{"compound": "ordered In0.5Al0.5P0.5As0.5", "space_group": "R3m", "system": "under biaxial strain of -0.5% in the (0001) plane", "method": "PBE0@PBE", "calculated direct gap E_g,dir [eV]": 2.155}
{"compound": "CdZnTe2", "space_group": "P-4m2", "system": "-1% biaxial strain in the (001) plane", "method": "PW91", "calculated energy band gap [eV]": 0.7}
{"compound": "InGa2As2Sb", "space_group": "P3m1", "method": "r2SCAN+rVV10", "calculated energy band gap [eV]": 0.0}
{"compound": "ordered InTe0.5Se0.25S0.25", "space_group": "P3m1", "system": "ordered P3m1 structure with 12% unlike-atom pairs", "method": "PBE+D3", "remark": "doubtful: it includes the strain energy of another functional's geometry", "total energy minus that of the P3m1 configuration in which 25% of pairs are unlike [meV/atom]": 0.220}
{"compound": "alpha-Sn", "space_group": "Fd-3m", "method": "PBEsol", "density of electronic states g(E) within roughly 0.2 eV on either side of the Fermi level [states/eV per atom]": 0.069, "G_H [GPa]": 22.05, "Hill Young's modulus E_H [GPa]": 56.29, "stiffness matrix element C11 [GPa]": 62.37, "stiffness matrix element C12 [GPa]": 31.70, "stiffness matrix element C44 [GPa]": 28.14, "measured": "C11 = 69 GPa (cubic, single crystal), C12 = 29.3 GPa (gray tin), C44 = 36.2 GPa (inelastic neutron scattering); Sn (I41/amd): Young's modulus = 44.3 GPa (tensile); Sn (β, I41/amd): shear modulus = 18 GPa"}
{"compound": "ordered Si1.5Ge0.5C", "space_group": "Cc", "system": "under biaxial strain of +1.2% in the (001) plane", "method": "PBEsol", "volume per atom [A^3/atom]": 14}
{"compound": "SrB6", "space_group": "Pm-3m", "method": "r2SCAN", "volume per atom [A^3/atom]": 11}
{"compound": "MnGeO4", "space_group": "Cmmm", "method": "PBE", "volume per atom [A^3/atom]": 10}
{"compound": "α-cristobalite SiO2", "space_group": "P43212", "method": "SevenNet-l3i5 (machine-learned potential)", "volume per atom [A^3/atom]": 15, "measured": "volume = 14.40 Å³/atom (338 K, diffraction)"}
{"compound": "ordered Hf0.6Zr0.4C", "space_group": "R-3m", "system": "+1% [0001] uniaxial strain", "method": "PBEsol", "mean lateral strain ε_lat [%]": -0.218}
{"compound": "ordered InSe0.75S0.25", "space_group": "Pm-3m", "method": "r2SCAN", "volume per atom [A^3/atom]": 25}
{"compound": "AlV3O6", "space_group": "R3", "system": "-1.2% [0001] uniaxial strain", "method": "PBE", "mean lateral strain ε_lat [%]": 0.375}